2H-NbSe₂, +1% isotropic strain within the (0001) plane / PBE+D3(BJ) / volume 20.9 Å³ per atom [measured: unstrained NbSe2 (P63/mmc): volume = 21.44 Å³/atom (diffraction)]
Mg₅ZnO₆ in Cmmm / DFT (r2SCAN) / volume 9.3 Å³ per atom
RuCo₃GeSi₃ in R3 / r2SCAN+rVV10 (remark: doubtful: it includes the strain energy of another functional's geometry) / formation energy -0.41 eV per atom
SnSi₃C₂Ge₂ in Pmm2 / DFT-PBEsol / volume 16.4 Å³ per atom
HfAu₂ in I4/mmm / DFT (r2SCAN) (remark: without LO-TO splitting) / highest zone-center phonon frequency 145 cm⁻¹
Ti₂YScO₆ in P3m1, at a pressure of 3 GPa / DFT-PBE / change in volume -2.051 %
Ga₂AlAs₃ in Imm2 / DFT-PBEsol (remark: doubtful) / static dielectric constant 14.5
cubic perovskite SnTiO₃ / MACE-MPA-0 (machine-learned potential) (remark: without LO-TO splitting) / highest zone-center phonon frequency 464 cm⁻¹ [measured: SnTiO3 (R-3): highest zone-centre phonon = 706 cm⁻¹ (powder, 300 K, Raman)]